Ca2SF2 (space group P-3m1), strained +4.5% in shear between [0001] and [1-100] by HSEsol (remark: without LO-TO splitting) -> highest optical phonon frequency at Γ 340 cm^-1
Al2In3P2As3 (space group Imm2), strained +4.5% in shear between [100] and [001] by DFT (PBEsol) (remark: without LO-TO splitting) -> highest optical phonon frequency at Γ 397 cm^-1
Mg2SrSe3 (space group Immm) by DFT (PBEsol) (remark: without LO-TO splitting) -> highest optical phonon frequency at Γ 247 cm^-1
Zn3Zr2Si (space group Pmm2) by r2SCAN meta-GGA (remark: without LO-TO splitting) -> highest optical phonon frequency at Γ 353 cm^-1
GaRuMg (space group Pmmm), (100) plane strained biaxially by +2.4% by r2SCAN meta-GGA (remark: without LO-TO splitting) -> highest optical phonon frequency at Γ 298 cm^-1
AlTi2N MAX phase by DFT (PBEsol) (remark: without LO-TO splitting) -> highest optical phonon frequency at Γ 617 cm^-1
Hg2Te2Se3S (space group Cm), -0.75% biaxial strain in the (001) plane by PET-OMat-S+D3(BJ) (machine-learned potential) (remark: without LO-TO splitting) -> highest optical phonon frequency at Γ 278 cm^-1
Nb4Ti (space group C2/m) by r2SCAN meta-GGA (remark: without LO-TO splitting) -> highest optical phonon frequency at Γ 187 cm^-1
SnSi3 (space group P-4m2), under 1 GPa by GFN1-xTB (tight binding) (remark: without LO-TO splitting) -> highest optical phonon frequency at Γ 466 cm^-1
ferroelectric LiNbO3 (space group R3c) by r2SCAN meta-GGA (remark: without LO-TO splitting) -> highest optical phonon frequency at Γ 889 cm^-1 [measured: LiNbO3 (R-3): highest zone-centre phonon 738 cm⁻¹ (powder, Raman scattering)]
In7P2As5 (space group R3m) by DFT (PBEsol) (remark: without LO-TO splitting) -> highest optical phonon frequency at Γ 314 cm^-1
Ta5W (space group P-3m1) by r2SCAN meta-GGA (remark: without LO-TO splitting) -> highest optical phonon frequency at Γ 179 cm^-1
GaSeF (space group P2_1/m) by rVV10 (remark: without LO-TO splitting) -> highest optical phonon frequency at Γ 583 cm^-1
LuInB2O6 (space group R-3) by DFT (PBEsol) (remark: without LO-TO splitting) -> highest optical phonon frequency at Γ 1226 cm^-1
La4O (space group Pm-3m), (110) plane strained biaxially by -1.6% by DFT (PBEsol) (remark: without LO-TO splitting) -> highest optical phonon frequency at Γ 313 cm^-1
AgCN (space group R3m) by PET-MAD-S 1.6+D3(BJ) (machine-learned potential) (remark: doubtful: it relaxed to a cell whose proportions differ from the given one's by over 8%; without LO-TO splitting) -> highest optical phonon frequency at Γ 2197 cm^-1 [measured: highest zone-centre phonon 2164 cm⁻¹ (powder, infrared spectroscopy)]
Sn2Os3Nb2 (space group R3m) by MACE-MPA-0 (machine-learned potential) (remark: without LO-TO splitting) -> highest optical phonon frequency at Γ 193 cm^-1
delafossite PdRhO2 by PET-OMat-S (machine-learned potential) (remark: without LO-TO splitting) -> highest optical phonon frequency at Γ 641 cm^-1 [measured: highest zone-centre phonon 664 cm⁻¹ (delafossite, A1g, highest of Raman-active modes only, Raman scattering)]
Cu3YP (space group P4mm) by PET-OMat-S (machine-learned potential) (remark: without LO-TO splitting) -> highest optical phonon frequency at Γ 324 cm^-1
Fr4Br3I (space group Cmmm) by r2SCAN meta-GGA (remark: without LO-TO splitting) -> highest optical phonon frequency at Γ 77 cm^-1
cinnabar HgTe, (11-20) plane strained biaxially by +1% by r2SCAN meta-GGA (remark: without LO-TO splitting) -> highest optical phonon frequency at Γ 178 cm^-1 [measured: HgTe (zinc blende, F-43m): highest zone-centre phonon 116 cm⁻¹ (film, 1.5 K, resonant Raman scattering)]
HgAg2GeS2Se2 (space group Fmm2) by PET-OMat-S (machine-learned potential) (remark: without LO-TO splitting) -> highest optical phonon frequency at Γ 322 cm^-1
Zr2CSn (space group R-3m) by vdW-DF2 (remark: without LO-TO splitting) -> highest optical phonon frequency at Γ 503 cm^-1
InZnTiHf (space group P4mm), (001) plane strained biaxially by +2.4% by DFT (PBEsol) (remark: doubtful: differences from other cells or methods may come from unequal k-meshes, smearings or other settings; without LO-TO splitting) -> highest optical phonon frequency at Γ 224 cm^-1
Zn3PbSTe3 (space group R3m) by DFT-LDA (remark: without LO-TO splitting) -> highest optical phonon frequency at Γ 287 cm^-1
V2ZrHfGe2 (space group I4mm) by r2SCAN meta-GGA (remark: without LO-TO splitting) -> highest optical phonon frequency at Γ 290 cm^-1
RbBrF2 (space group R-3m) by r²SCAN+D3(BJ) (remark: without LO-TO splitting) -> highest optical phonon frequency at Γ 460 cm^-1
LiSO3F (space group C2/m), (001) plane strained biaxially by +0.75% by rVV10 (remark: without LO-TO splitting) -> highest optical phonon frequency at Γ 1262 cm^-1
SnCdPb2Te4 (space group P4mm), (110) plane strained biaxially by -0.8% by PET-OMAD-S (machine-learned potential) (remark: without LO-TO splitting) -> highest optical phonon frequency at Γ 120 cm^-1
BiNaFr2H2F4 (space group I4/mmm) by r2SCAN meta-GGA (remark: without LO-TO splitting) -> highest optical phonon frequency at Γ 1192 cm^-1
GaB4As4Sb (space group Imm2), lattice parameters set to GaB4P4Sb values by PET-MAD-S 1.6 (machine-learned potential) (remark: without LO-TO splitting) -> highest optical phonon frequency at Γ 778 cm^-1
NbAlO4 (space group F-43m) by r²SCAN+D3(BJ)-ATM (remark: without LO-TO splitting) -> highest optical phonon frequency at Γ 1047 cm^-1